DFT results

Mg2Zn3O5 (space group #44) (-1% uniaxial strain along [100]) was studied in PBEsol, where its V/N equals 12 Å^3/atom. GeSi5 (space group #44) (+1% uniaxial strain along [001]) was studied in GFN1-xTB (tight binding), where its V/N equals 22 Å^3/atom. InGaSe2 (space group R3m) was studied in MACE-MPA-0+D3(BJ) (machine-learned potential), where its V/N equals 27 Å^3/atom. Within SCAN, rock-salt NbN is found to have a V/N of 11 Å^3/atom. Measurements on it find a volume of 10.52 Å³/atom (diffraction). Mn5Si3 (space group P63/mcm) was studied in PBEsol, where its V/N equals 11 Å^3/atom. Measurements on Mn5Si3 (P63/mcm) find a volume of 12.38 Å³/atom (diffraction). HfZr2Ti2N5 (space group #160) (+1.5% biaxial strain in the (0001) plane) was studied in MACE-MPA-0 (machine-learned potential), where its V/N equals 11 Å^3/atom. LaTaO4 (space group #65) was studied in PBE, where its V/N equals 15 Å^3/atom. In experiments on LaTaO4 (Cmc21), the volume is 13.72 Å³/atom (diffraction). Within r2SCAN, Cr6Cu2CN (space group #225) (+1.2% biaxial strain in the (111) plane) is found to have a V/N of 11 Å^3/atom.